NiRu$_2$Mo in P4/mmm by rMS-RPBEl → D(E) averaged from about 0.2 eV below to about 0.2 eV above E$_F$ 0.594 states/eV per atom, average band velocity magnitude at E$_F$ 4.903 10⁵ m/s
CuGaN2Se6 in P-31c by OFR2 → theoretical electronic band gap 0.00 eV
HfPd6Al in Amm2 by r2SCAN+SOC (remark: doubtful: it includes the strain energy of another functional's geometry) → total energy with respect to the P4/mmm-ordered phase 10.75 meV atom⁻¹
Sn$_6$AuCu in R-3 by DFT-PBEsol → bulk modulus B 66 GPa
RhV$_4$Nb in F-43m by HISS → D(E) averaged from about 0.2 eV below to about 0.2 eV above E$_F$ 0.796 states/eV per atom
γ''-Ni$_3$Nb in I4/mmm by DFT-r2SCAN (remark: doubtful: it includes the strain energy of another functional's geometry) → enthalpy of formation -0.28 eV per atom [lab value: Ni3Nb (Pmmn): formation enthalpy = -127.2 kJ/mol (powder, calorimetry)]
GeTiO$_3$ in Amm2 by DFT-r2SCAN → harmonic mean of the directional hole effective masses 0.695 m_0
Al$_4$Ga$_3$Ba$_2$Ge in P-4m2, biaxially strained by +4.5% in the (001) plane, cell otherwise fixed by vdW-DF-cx → D(E) averaged from about 0.2 eV below to about 0.2 eV above E$_F$ 0.300 states/eV per atom
IrSi in P2$_1$/c, +2.4% (001) biaxial strain by DFT-HSE06 → V/N 13.9 Å3/atom [lab value: unstrained IrSi (Pnma): volume = 13.99 Å³/atom (diffraction)]
CuCsF$_6$ in R-3 by DFT-r2SCAN (remark: doubtful) → m$_e$* 3.82 m_0
BaFCl in P4/nmm by DFT-PBEsol (remark: without LO-TO splitting) → highest Γ-point phonon frequency 283 cm^-1
MgSr$_4$S$_5$ in I4/mmm by TASK → harmonic mean of the directional hole effective masses 0.810 m_0